crystal; symmetry; case; functional; remark; result; observed
Zn2Sn2MgO5; R3m; -; r2SCAN; without LO-TO splitting; ω_max(Γ) 566 1/cm; -
GaPdAg; P-6m2; -; r2SCAN; -; cell volume per atom 16 Å^3/atom; -
CaSrNI; P-3m1; -1.5% biaxial strain in the (0001) plane, other dimensions held; r2SCAN; -; "lowest zone-center optical phonon frequency (negative if imaginary) 51.13 1/cm; direction-averaged optical dielectric constant 5.162; n_avg (long-wavelength limit, mean over directions) 2.272; extraordinary minus ordinary refractive index 0.011"; -
AuAg3Se2; R-3c; on the lattice of Na3AuSe2; r2SCAN; -; "lowest zone-center optical phonon frequency (negative if imaginary) -31.63 1/cm; direction-averaged optical dielectric constant 8.833; n_avg (long-wavelength limit, mean over directions) 2.972"; -
SnS2; Fd-3m; +5.4% shear strain between [001] and [110]; HSE06; -; theoretical smallest valence-to-conduction band gap at the same k-point 1.965 eV; unstrained SnS2 (CdI2 type, P-3m1): smallest direct gap = 2.88 eV (single crystal, forbidden direct transitions, optical absorption)
alpha-cristobalite GeO2; P41212; +2.25% uniaxial strain along [100]; r2SCAN; -; cell volume per atom 15 Å^3/atom; unstrained GeO2 (P42/mnm): volume = 9.23 Å³/atom (diffraction)
PbK2Br4; C2/m; -; rev-vdW-DF2; doubtful: it relaxed to a cell whose proportions differ from the given one's by over 8%; E_f -1.7 eV/atom; -
Cs2BaCaZnSe4; Cm; -; r2SCAN; -; "crystal density 4.151 g/cm^3; avg. NN distance r_NN 2.912 Å; lattice parameter a 17.82 Å; cell parameter along the b axis 4.545 Å; c 8.636 Å; ∠(a, c) of the conventional cell 109.4 deg"; -